First-principles data

DFT (PBE) gives WGeSi (Cmmm) (+2.4% biaxial strain in the (001) plane) a volume of 15.1 Å³ per atom. SevenNet-0+D3(BJ) (machine-learned potential) gives TiSi3O8 (P3, No. 143) a volume of 17.4 Å³ per atom. PET-OMat-S (machine-learned potential) gives Ni4TiGeO8 (F-43m, No. 216) (+0.75% biaxial strain in the (111) plane) a volume of 10.5 Å³ per atom. DFT (PBEsol) gives ScGaN2 (I41/amd, No. 141) a volume of 10.4 Å³ per atom. In experiments on unstrained AlCu (C2/m), the volume is 14.03 Å³/atom (diffraction). DFT (PBEsol) predicts that AlCu (P21/m, No. 11) (-1% biaxial strain in the (010) plane) has a volume of 13.3 Å³ per atom. DFT (PBE) predicts that Sc2Br3I3 (P-6, No. 174) has a volume of 47.9 Å³ per atom. DFT (PBEsol) gives NbVC (P3m1, No. 156) (+1.5% biaxial strain in the (11-20) plane) a volume of 12.5 Å³ per atom. DFT (PBEsol) predicts that RuTiSi4 (R-3m, No. 166) has a volume of 15.3 Å³ per atom. DFT (PBEsol) gives PbCdSeTe (R3m, No. 160) a volume of 27.6 Å³ per atom. rev-vdW-DF2 gives 1T-HfSe2 (P-3m1) a volume of 24.8 Å³ per atom. PET-OMat-S+D3(BJ) (machine-learned potential) predicts that In2GaAl3P2N4 (P1) (+2.4% biaxial strain in the (001) plane) has a volume of 15.2 Å³ per atom. PET-OMat-S (machine-learned potential) gives TaSi2C3 (P3m1, No. 156) (-1% biaxial strain in the (0001) plane) a volume of 11.6 Å³ per atom. r2SCAN meta-GGA gives HfTaGeO6 (Imm2, No. 44) (at 15 GPa) a volume of 9.7 Å³ per atom. PET-OMat-S (machine-learned potential) predicts that Pt3Zn3Ga2 (Pm) has a volume of 15.2 Å³ per atom. DFT (PBEsol) gives GeTiO4 (P-3m1, No. 164) (P-3m1 order with 25% unlike pairs) a volume of 22.5 Å³ per atom. PET-OMat-S (machine-learned potential) predicts that Zn4S2SeTe (P3m1, No. 156) (P3m1 order with 40% unlike pairs) has a volume of 23.3 Å³ per atom. Experimentally, SnSb2Te4 (R-3m) has a volume of 31.94 Å³/atom (diffraction). rev-vdW-DF2 predicts that SnSb2Te4 (R-3m, No. 166) has a volume of 32.6 Å³ per atom. DFT (PBE) gives Ba2ZrRuO6 (Fm-3m, No. 225) (-2% biaxial strain in the (001) plane) a volume of 13.7 Å³ per atom. rigid-ion Morse (force field) gives ZrTi3O8 (P2/m) (-3% biaxial strain in the (100) plane) a volume of 10.7 Å³ per atom. Experimentally, unstrained Ba3Al2Si2 (Immm) has a volume of 29.86 Å³/atom (diffraction). DFT (PBE) predicts that Ba3Al2Si2 (Immm, No. 71) (+1.5% biaxial strain in the (100) plane) has a volume of 32.4 Å³ per atom. SevenNet-l3i5 (machine-learned potential) predicts that CuGaSiO4 (Cc, No. 9) (-0.5% biaxial strain in the (001) plane) (remark: doubtful: it relaxed to a cell whose proportions differ from the given one's by over 8%) has a volume of 11.6 Å³ per atom. r2SCAN meta-GGA predicts that Cs3ZnBr5 (I4/mcm, No. 140) (-1.5% biaxial strain in the (001) plane) has a volume of 39.0 Å³ per atom. Experiment gives unstrained CoSi2 (Fm-3m) a volume of 12.87 Å³/atom (diffraction). MACE-MPA-0 (machine-learned potential) gives fluorite-type CoSi2 (Fm-3m) (+1.6% biaxial strain in the (001) plane) a volume of 13.1 Å³ per atom. Experimentally, unstrained ScAlO3 (Pnma) has a volume of 9.30 Å³/atom (diffraction). rigid-ion Morse (force field) predicts that scandium aluminate (R32, No. 155) (-0.75% biaxial strain in the (11-20) plane) has a volume of 10.0 Å³ per atom.